Calculated properties

MS2 run on rock-salt cesium chloride(1 1 0) slab in Fm-3m, 9.7 Å film finished: theoretical E_g^dir = 4.871 eV; vs experiment: bulk CsCl (Pm-3m): band gap = 8.3 eV
r2SCAN run on BiSbTe4 in C2/m, (010) surface, 9.2 Å film finished: theoretical E_g^dir = 0.210 eV
LDA run on trigonal SnGe4Si(11-20) slab in P3m1, 6.2 Å film, hydrogen-capped finished: theoretical E_g^dir = 1.462 eV
HSEsol run on trigonal ordered CdS0.5Se0.5(11-20) slab in P3m1, 4.3 Å film finished: theoretical E_g^dir = 3.142 eV
HSE06@PBE run on tetragonal MgAs2O6(1 0 0) slab in P42/mnm, 6.7 Å film finished: theoretical E_g^dir = 3.901 eV
PBE run on rock-salt barium oxide(0 0 1) slab in Fm-3m, 8.4 Å film finished: theoretical E_g^dir = 2.096 eV; vs experiment: bulk BaO (NaCl type, Fm-3m): smallest direct gap = 3.98 eV (single crystal, 2 K, direct gap at X point)
LDA run on α-cristobalite silica(0 0 1) slab in P43212, 8.8 Å film finished: theoretical E_g^dir = 3.643 eV; vs experiment: bulk SiO2 (P42/mnm): optical gap = 8.75 eV (single crystal, 290 K, optical absorption threshold)
HSE06@PBE run on MgZnO2 in P4/mmm finished: theoretical E_g^dir = 4.557 eV; vs experiment: MgZnO2 (alloy, P63mc): band gap = 4.5 eV (film)